Computed values

## Rb$_2$MnSn$_2$O$_6$ (C222$_1$, no. 20)
DFT (r2SCAN) results
net magnetic moment μ: 0.45 μB per atom

## ScAu2FeO4 (C2/m), +0.5% biaxial strain in the (001) plane
vdW-DF-cx results
largest local spin magnetic moment μ$_{spin}$: 3.849 Bohr magnetons

## AgCuCoSn (Pmm2, no. 25), shear strain of +3% between the [010] and [100] directions
DFT (PBEsol) results
average nearest-neighbor distance ⟨d$_{NN}$⟩: 2.618 angstrom
shortest Ag–X distance (X in the first shell): 2.721 angstrom
maximum first-shell Ag–neighbour separation r$_{max}$: 2.962 angstrom

## GdCoNi8Si2 (I41/amd, tetragonal)
PBE+U results
formation enthalpy: -0.44 eV atom⁻¹

## TiTaRu2 (P4/mmm), -1% uniaxial strain along [001]
DFT (PBEsol) results
cell length a: 3.087 angstrom
lattice parameter c: 6.192 angstrom
ρ$_{calc}$: 12.12 g/cc
average nearest-neighbor distance ⟨d$_{NN}$⟩: 2.662 angstrom
shortest Ti–X distance (X in the first shell): 2.647 angstrom
maximum first-shell Ti–neighbour separation r$_{max}$: 2.647 angstrom

## CSiO$_4$ (P$\bar{6}$m2, no. 187)
LAK results
remark: doubtful
m$_h$* (harmonic average over directions): 1.908 m_e

## ordered Sn$_{0.5}$Ge$_{0.5}$Se (Pmn2$_1$, no. 31), biaxial ε$_∥$ = +3.6%, (010) plane
HSE06@PBE results
calculated bandgap: 1.35 eV

## KCuO (I4/mmm, no. 139)
MACE-MPA-0+D3(BJ) (machine-learned potential) results
formation enthalpy: -1.07 eV atom⁻¹

## Li2TaNbO6 (R3), at 6 GPa
DFT (PBEsol) results
calculated lowest direct bandgap: 4.104 eV

## Ga3AsP2O12 (C2), -0.8% biaxial strain in the (001) plane
DFT (PBEsol) results
CBM effective mass: 0.59 m_e

## hcp Sc (P63/mmc)
DFT (r2SCAN) results
V/N: 25.0 Å³/atom
expt.: volume = 25.00 Å³/atom (diffraction)

## calcium phosphide (P$\bar{3}$m1, no. 164), -2% strain applied along the [11$\bar{2}$0] axis
DFT (PBEsol) results
m$_h$* (harmonic average over directions): 0.498 m_e
strain energy per atom: 0.841 meV per atom
uniaxial stress σ (positive in tension): -0.604 GPa

## silver gallium oxide (R3m, no. 160)
PET-OMat-S (machine-learned potential) results
energy per atom referenced to the I$\bar{4}$2d structure: 15.44 meV per atom

## ordered Ge$_{0.5}$Si$_2$Sn$_{0.5}$C$_2$ (Imm2, no. 44)
DFT (PBE) results
density of states within about 0.2 eV of the Fermi energy: 0.094 states/eV per atom

## tin monosulfide, two-dimensional crystal
HSE06@PBE results
electron affinity: 2.89 eV

## NbMoN (P3m1, no. 156)
WC results
remark: doubtful: it includes the strain energy of another functional's geometry
formation enthalpy: -0.58 eV atom⁻¹

## yttria (P$\bar{4}$2$_1$c, no. 114), biaxial ε$_∥$ = +0.8%, (110) plane
DFT (r2SCAN) results
V/N: 18.0 Å³/atom
expt.: unstrained Y2O3 (Ia-3): volume = 15.07 Å³/atom (298 K, diffraction)

## niobium(V) oxide (Pbam, no. 55), -0.5% strain applied along the [010] axis
DFT (PBEsol) results
remark: without LO-TO splitting
top zone-centre optical mode: 985 cm^-1
expt.: unstrained Nb2O5 (H, P2/m): highest zone-centre phonon = 995 cm⁻¹ (298 K)

## Al$_4$P$_3$ (R$\bar{3}$m, no. 166), constrained to the Sn$_4$P$_3$ lattice
r2SCAN+rVV10 results
remark: doubtful
density of states within about 0.2 eV of the Fermi energy: 0.346 states/eV per atom

## BiFe$_2$AlO$_6$ (R3, no. 146)
MACE-MPA-0 (machine-learned potential) results
C44: 54.91 GPa
VRH Poisson's ratio: 0.328
v$_L$ (polycrystal): 6.069 km s⁻¹
v$_t$ (polycrystal): 3.072 km s⁻¹
Θ$_D$ (elastic): 454.3 K

## TiSnS$_2$Se$_2$ (P3m1, no. 156), constrained to the HfSnS$_2$Se$_2$ lattice
PBE+D3(BJ) results
remark: doubtful: the gap is so narrow that the bands may be inverted
m$_h$* (harmonic average over directions): 0.186 m_e

## MnPdNi6 (P4/mmm)
DFT (PBEsol) results
net magnetic moment μ: 0.81 μB per atom

## chalcopyrite CuGaSe2 (I-42d)
PET-OMAD-S (machine-learned potential) results
V/N: 21.5 Å³/atom
expt.: volume = 21.76 Å³/atom (293 K, diffraction)

## NbCrN$_2$ (P$\bar{6}$m2, no. 187)
WC results
calculated bandgap: 0.00 eV